{"formula": "K2SrSnBr6", "sg": "R3", "case": "substitutional antimony impurity at the tin site (Sb_Sn), site fraction 1/4", "xc": "DFT-LDA", "remark": "doubtful", "computed largest eigenvalue gap in the neighborhood of the Fermi level [eV]": 1.437}
{"formula": "MgSc6SnN8", "sg": "P-42m", "xc": "GW (G0W0 from r2SCAN)", "computed largest eigenvalue gap in the neighborhood of the Fermi level [eV]": 3.011, "computed ε(lowest unoccupied) − ε(highest occupied) [eV]": 3.011}
{"formula": "ordered Sn0.4Si0.6", "sg": "Cm", "case": "neutral silicon vacancy (V_Si) (site 2 of 6), 30-atom simulation cell, Si-rich chemical potentials", "xc": "hybrid DFT (HSE06)", "remark": "doubtful: it includes the strain energy of another functional's geometry", "formation energy [eV]": 1.72}
{"formula": "Zr2Ge", "sg": "I4/mmm", "xc": "DFT (r2SCAN)", "cell length a [Å]": 3.938, "c [Å]": 15.47, "mass density [g cm⁻³]": 7.060, "nearest-neighbor distance averaged over all atoms [Å]": 2.795, "smallest interatomic separation [Å]": 2.785}
{"formula": "Mg4La2PtAg(0 1 0)", "sg": "Amm2", "case": "film 8.8 angstroms in thickness", "xc": "PET-OMat-S (machine-learned potential)", "surface energy σ [J/m2]": 0.82}
{"formula": "Ta2Ru5Al3", "sg": "P-1", "case": "substitutional mercury impurity at the aluminum site (Hg_Al) (site 1 of 2), site fraction 1/9", "xc": "vdW-DF-C09", "density of states within about 0.4 eV of the Fermi energy [states/eV per atom]": 0.436}
{"formula": "Hf3C2N(10-10)", "sg": "P-3m1", "case": "film 5.6 angstroms in thickness", "xc": "DFT (r2SCAN)", "work function [eV]": 4.34}
{"formula": "In2Al3P2Sb3", "sg": "Cm", "case": "neutral oxygen interstitial (O_i), vs. pure elements, 30 atoms/cell", "xc": "MS-PBEl", "remark": "doubtful: it includes the strain energy of another functional's geometry", "formation energy [eV]": -2.92}
{"formula": "WMo3Se4Te4", "sg": "Cm", "xc": "HLE16", "remark": "doubtful", "electron effective mass m* [mₑ]": 0.80}
{"formula": "LaPdGaAl", "sg": "R3m", "case": "substitutional cadmium impurity at the gallium site (Cd_Ga), site fraction 1/8", "xc": "r2SCAN+SOC", "density of states within about 0.4 eV of the Fermi energy [states/eV per atom]": 0.662}
{"formula": "ordered Ba0.5Sr0.5Mg2", "sg": "F-43m", "case": "neutral barium interstitial (Ba_i), 24-atom supercell", "xc": "rMS-RPBEl", "density of states within about 0.4 eV of the Fermi energy [states/eV per atom]": 0.739}
{"formula": "Hf3Pt2NiAl3", "sg": "P-62m", "xc": "PBEsol+DMFT", "maximum long-time d-shell magnetic moment in the paramagnetic phase [μB]": 0.034, "largest instantaneous d-shell magnetic moment [μB]": 0.985, "QP mass enhancement": 1.024}
{"formula": "fluorite-type PtSn2", "sg": "Fm-3m", "xc": "vdW-DF3-opt1", "density of states within about 0.4 eV of the Fermi energy [states/eV per atom]": 0.387}
{"formula": "K2PdF3Cl", "sg": "Amm2", "case": "neutral palladium vacancy (V_Pd), vs. pure elements, 28 atoms/cell", "xc": "vdW-DF", "remark": "doubtful: it includes the strain energy of another functional's geometry", "formation energy [eV]": 2.94}
{"formula": "InAl4P2Sb3", "sg": "Cm", "xc": "hybrid DFT (HSE06)", "computed VBM–CBM gap [eV]": 1.31}
{"formula": "NbSe2Cl2", "sg": "P-1", "case": "nanosheet, number of layers: 1", "xc": "HSE12s", "computed VBM–CBM gap [eV]": 2.14}
{"formula": "cobalt monogermanide (CoGe)", "sg": "Pnma", "case": "(0 0 1) face, film 6.0 angstroms in thickness", "observed": "bulk CoGe (P213): band gap = 0 eV (metallic, no gap)", "xc": "HISS", "computed VBM–CBM gap [eV]": 0.00}
{"formula": "SrLaAgSe3", "sg": "P21/m", "case": "(010) surface, 8.5 Å film", "xc": "DFT (r2SCAN)", "ionization potential (IP) [eV]": 5.09}
{"formula": "La4LuScO9", "sg": "Cm", "case": "substitutional chlorine impurity at the oxygen site (Cl_O) (site 1 of 9), site fraction 1/18", "xc": "HSE12s", "computed largest eigenvalue gap in the neighborhood of the Fermi level [eV]": 3.845, "computed ε(lowest unoccupied) − ε(highest occupied) [eV]": 1.345, "net spin magnetic moment per cell [μB]": 1}
{"formula": "Hf3WC4", "sg": "C2/m", "xc": "DFT (r2SCAN)", "smallest interatomic separation [Å]": 2.220}
{"formula": "ScZrCu4Ga2(11-20)", "sg": "P-6m2", "case": "film 8.3 angstroms in thickness", "xc": "DFT-LDA", "computed VBM–CBM gap [eV]": 0.00}
{"formula": "HfGe(0 0 1)", "sg": "Fm-3m", "case": "film 5.4 angstroms in thickness", "observed": "bulk HfGe (Pnma): band gap = 0 eV (metallic, no gap)", "xc": "DFT (PBEsol)", "computed VBM–CBM gap [eV]": 0.00}
{"formula": "Ga2AlP3", "sg": "Cm", "case": "neutral Ga vacancy (site 4 of 4), 36-atom cell", "xc": "DFT (r2SCAN)", "average outward relaxation of the first-neighbor shell around the defect [Å]": -0.024, "displacement d_max of the most displaced host atom [Å]": 0.082}
{"formula": "SrVZnF6", "sg": "P312", "case": "neutral fluorine vacancy (Vac_F), 27-atom supercell", "xc": "SOGGA", "net spin magnetic moment per cell [μB]": 8, "maximum spin magnetic moment on a single atom [μB]": 2.433}
{"formula": "Mn3SnGe2", "sg": "P6/mmm", "case": "substitutional aluminum impurity at the tin site (Al_Sn), site fraction 1/6", "xc": "DFT (PBEsol)", "substitution energy [eV]": 0.27}
{"formula": "Sc3Ru2Ni", "sg": "P4/mmm", "xc": "SevenNet-0 (machine-learned potential)", "cell volume per atom [Å3/atom]": 16.4}
{"formula": "SrAl6HfO12", "sg": "C2", "case": "neutral aluminum vacancy (V_Al) (site 4 of 4), vs. pure elements, 40 atoms/cell", "xc": "MACE-MPA-0 (machine-learned potential)", "formation energy [eV]": 9.73}
{"formula": "Ga2Al2BAs5(11-20)", "sg": "R3m", "case": "film 3.9 angstroms in thickness", "xc": "DFT (PBEsol)", "E_vac − E_CBM [eV]": 3.88}
{"formula": "ScTi3In3", "sg": "P6_3/m", "xc": "MACE-MPA-0 (machine-learned potential)", "K_0 [GPa]": 82}
{"formula": "ScGe2TaO8", "sg": "I-4m2", "case": "neutral H interstitial, 24-atom cell", "xc": "r2SCAN+rVV10", "remark": "doubtful: differences from other cells or methods may come from unequal k-meshes, smearings or other settings", "maximum spin magnetic moment on a single atom [μB]": 0.443}
{"formula": "Co6BSn2", "sg": "Fm-3m", "xc": "DFT (PBEsol)", "density of states within about 0.4 eV of the Fermi energy [states/eV per atom]": 1.141, "spin polarisation of the electronic states near the Fermi level [%]": -5.49, "isotropic shear modulus μ (Hill approximation) [GPa]": 107.9, "VRH-averaged elastic modulus E [GPa]": 274.4, "elastic tensor component C11 [GPa]": 324.3, "elastic tensor component C12 [GPa]": 138.9}
{"formula": "Ta3Cr5N4", "sg": "P4mm", "case": "neutral Ta vacancy (site 2 of 3), 48-atom cell", "xc": "PBEsol+DMFT", "remark": "doubtful: the result may owe much to the strain of another method's geometry", "maximum long-time d-shell magnetic moment in the paramagnetic phase [μB]": 2.571, "largest instantaneous d-shell magnetic moment [μB]": 2.975}